compound	space group	measured	method	result
SrN	#12	-	DFT-r2SCAN	largest spin moment within a sphere 0.25 μB
V6AuGa	Pm-3	-	DFT-r2SCAN	largest spin moment within a sphere 1.09 μB
Ag₂Cr₂GeS₆	#12	-	DFT-r2SCAN	largest spin moment within a sphere 2.66 μB
Hf₂Ti₅In₅	#12	-	DFT-r2SCAN	largest spin moment within a sphere 0.96 μB
UBrClF	#160	-	r2SCAN+rVV10	largest spin moment within a sphere 2.49 μB
Mo₂FeB₂	#71	-	DFT-r2SCAN	largest spin moment within a sphere 1.82 μB
SrY2MnN4	Cmcm	-	DFT-r2SCAN	largest spin moment within a sphere 2.14 μB
Mn₄FeZnN₂	#187	-	DFT-r2SCAN	largest spin moment within a sphere 3.04 μB
Co2InBr8	C2/m	-	r2SCAN+U+rVV10	largest spin moment within a sphere 2.60 μB
Hg₃USe₂F₆	#12	-	r2SCAN+rVV10	largest spin moment within a sphere 0.87 μB
Cu3Mo2O9	Pnma	ordered moment = 0.74 μB (for Cu, the largest of the copper sites' moments, at 1.6 K, by neutron diffraction, on a powder)	r2SCAN+U	largest spin moment within a sphere 0.73 μB; mean spin splitting in the top 1 eV of filled states 0.004 eV; mean spin splitting in the bottom 1 eV of empty states 0.002 eV; best other order less best altermagnet -0.3 meV per magnetic atom
nickelbischofite (NiCl₂·6H₂O)	-	-	r2SCAN+U+rVV10	largest spin moment within a sphere 1.71 μB
Na₃PuO₄(O₂)	#14	-	DFT-r2SCAN	largest spin moment within a sphere 1.01 μB; best other order less best altermagnet -1.4 meV per magnetic atom
CrPd₂Pt₉	#123	-	DFT-r2SCAN	largest spin moment within a sphere 3.04 μB
Ti₂CrIr₂CuAl₂	#115	-	DFT-r2SCAN	largest spin moment within a sphere 2.55 μB
Mn₂PtGa	#123	-	DFT-r2SCAN	largest spin moment within a sphere 3.84 μB; best other order less best altermagnet -195 meV per magnetic atom
SrMnPu₂N₄	#63	-	DFT-r2SCAN	largest spin moment within a sphere 3.71 μB; best other order less best altermagnet -87 meV per magnetic atom
Cs2TiI5	I4mm	-	r2SCAN+U+rVV10	largest spin moment within a sphere 0.91 μB
Mn₄Zn₂CN	#164	-	DFT-r2SCAN	largest spin moment within a sphere 3.05 μB
V3Rh5	Cmmm	-	DFT-r2SCAN	largest spin moment within a sphere 0.84 μB
Sr₂MnPt₄Sb₃	#115	-	DFT-r2SCAN	largest spin moment within a sphere 4.15 μB
Ni₃Rh₃Se₈	#166	-	DFT-r2SCAN	largest spin moment within a sphere 0.39 μB
Na2MnHf2Te6	C2/m	-	r2SCAN+rVV10	largest spin moment within a sphere 4.45 μB
Eu3Ga2	C2/c	-	DFT-r2SCAN	largest spin moment within a sphere 6.94 μB; best other order less best altermagnet -26 meV per magnetic atom
GdCo₂In	#51	-	DFT-r2SCAN	largest spin moment within a sphere 7.15 μB; best other order less best altermagnet -180 meV per magnetic atom
Ca₂CoGa₃	#194	-	DFT-r2SCAN	largest spin moment within a sphere 1.33 μB; best other order less best altermagnet -50 meV per magnetic atom
Sr₂ZnIrO₆	#2	-	DFT-r2SCAN	largest spin moment within a sphere 1.14 μB
Ca₂Co₁₂Si₇	#174	-	DFT-r2SCAN	largest spin moment within a sphere 1.22 μB
elpasolite K₂NaFeF₆	-	-	r2SCAN+U	largest spin moment within a sphere 4.08 μB
Ca₃Fe₄Si₄	#217	-	DFT-r2SCAN	largest spin moment within a sphere 2.46 μB; best other order less best altermagnet -46 meV per magnetic atom
La₈FePd₂	#12	-	DFT-r2SCAN	largest spin moment within a sphere 0.34 μB
AgTi₃Te₆	#148	-	r2SCAN+rVV10	largest spin moment within a sphere 0.39 μB